ScLi (space group Pm-3m, #221) | PBEsol | bulk modulus: 38 GPa
potassium trifluorostannate(II) (space group Pm-3m, #221) | PET-OMat-S (machine-learned potential) | mean atomic volume: 21.1 Å3/atom [expt.: KSnF3 (P-1): volume = 19.00 Å³/atom (293 K, diffraction)]
Sn2SbS2I3 (space group Cmcm, #63) | rev-vdW-DF2 | longest S bond length in the first coordination shell: 2.813 Å
MoCrN2 (space group R-3m, #166) | PBEsol (remark: not the ground state) | magnetic moment per atom: 0.65 Bohr magnetons per atom
niobium(III) nitride (space group I4_1md, #109) | rev-vdW-DF2 | elastic stiffness c33: 615.0 GPa | elastic stiffness c44: 210.1 GPa | isotropic Poisson ratio (VRH): 0.208 | isotropic aggregate VP: 8.829 km/s | vt (polycrystal): 5.363 km/s | elastic-constant Debye temperature TD: 793.2 K [expt.: NbN (hexagonal epsilon-NbN, P63/mmc): Poisson's ratio = 0.272 (ceramic, 300 K, ultrasonic interferometry), longitudinal speed of sound = 8.77 km/s (ceramic, 300 K, ultrasonic interferometry), transverse speed of sound = 4.91 km/s (ceramic, 300 K, ultrasonic interferometry), Debye temperature = 738 K (ceramic, 300 K, from elastic constants, ultrasonic interferometry)]
IrPdRu2Si2 (space group P-6m2, #187) | SCAN | DOS near EF (about ±0.2 eV): 0.772 states/eV per atom
bismuth scandium oxide (space group R3c, #161), -0.5% (0001) biaxial strain | PBE (remark: doubtful) | reciprocal of the direction-averaged inverse hole effective mass: 2.304 m₀
In6Se7 (space group P21/m), +2% uniaxial strain along [100] | SevenNet-0 (machine-learned potential) | mean atomic volume: 27.3 Å3/atom [expt.: unstrained In6Se7 (P21): volume = 25.55 Å³/atom (diffraction)]
ReMoW2S8 (space group Pmm2, #25), uniaxial [100] strain of +1.5% | GFN1-xTB (tight binding) (remark: doubtful: it relaxed to a cell whose proportions differ from the given one's by over 8%) | DOS near EF (about ±0.4 eV): 0.209 states/eV per atom | strain energy Es: 1.334 meV/atom | stress along the uniaxial loading direction (positive for tension): 1.763 GPa
Ge2OF5 (space group C2/m) | PBE | electron effective mass: 0.58 m₀
wurtzite GaAs (space group P63mc) | LDA | GH: 45.05 GPa | polycrystalline Young's modulus (Hill): 112.5 GPa | elastic stiffness c11: 140.8 GPa | elastic stiffness c12: 49.10 GPa | elastic stiffness c13: 31.45 GPa [expt.: GaAs (F-43m): Young's modulus = 118 GPa; GaAs (phase not stated): shear modulus = 46.6 GPa (isotropic average)]
ordered In0.5Al0.5As (space group P-6m2, #187) | PBEsol | E_f: -0.02 eV/atom
AgBiSe2 (space group P3m1) | PBE | calculated Eg (direct): 1.214 eV
Cu2CaSr2Bi2O8 (Bi2212) (space group I4/mmm, #139) | r2SCAN (remark: doubtful) | DOS near EF (about ±0.4 eV): 0.156 states/eV per atom
ordered Ga0.125Al0.875P (space group Pm, #6), +2% uniaxial deformation along [010], cell otherwise fixed | GFN1-xTB (tight binding) | strain energy Es: 3.111 meV/atom | stress along the uniaxial loading direction (positive for tension): 2.221 GPa
Ni2CoFe2 (space group I4mm, #107) | LDA | DOS near EF (about ±0.2 eV): 1.179 states/eV per atom | near-EF spin polarization: -60.77 % | maximum local spin moment: 2.606 μB
ordered Hg0.125Zn0.875Te (space group Pm, #6), -1.5% (010) biaxial strain | r2SCAN | lattice constant a: 7.441 Å | unit-cell parameter b: 4.413 Å | cell length c: 14.26 Å | ρ_calc: 6.047 g cm⁻³ | mean nearest-neighbor separation: 2.632 Å | shortest Zn–X distance (X in the first shell): 2.597 Å
MgPb3O4 (space group I4mm), +1.5% biaxial strain in the (001) plane | rev-vdW-DF2 | mean atomic volume: 19.5 Å3/atom
Zr3La4O12 (space group R-3, #148), applied [11-20]–[0001] shear of +3% | PBEsol | electron effective mass: 1.63 m₀
thortveitite-type copper(II) diphosphate | HSE06 | maximum local spin moment: 0.794 μB
Li2CS3 (space group C2/m, #12) | PBE | electron effective mass: 0.87 m₀
rock-salt nickelous oxide, +2.4% (001) biaxial strain | rigid-ion Morse (force field) (remark: not the ground state) | mean atomic volume: 9.5 Å3/atom [expt.: unstrained NiO (Fm-3m): volume = 9.08 Å³/atom (diffraction)]
ordered PbS0.5Se0.5 (space group R-3m, #166), +1% (0001) biaxial strain | PBEsol (remark: without LO-TO splitting) | highest-frequency Γ mode without LO–TO splitting: 186 cm-1
delta-titanium(III) nitride, +3% (110) biaxial strain | LDA | mean atomic volume: 9.5 Å3/atom [expt.: unstrained TiN (Fm-3m): volume = 9.49 Å³/atom (diffraction)]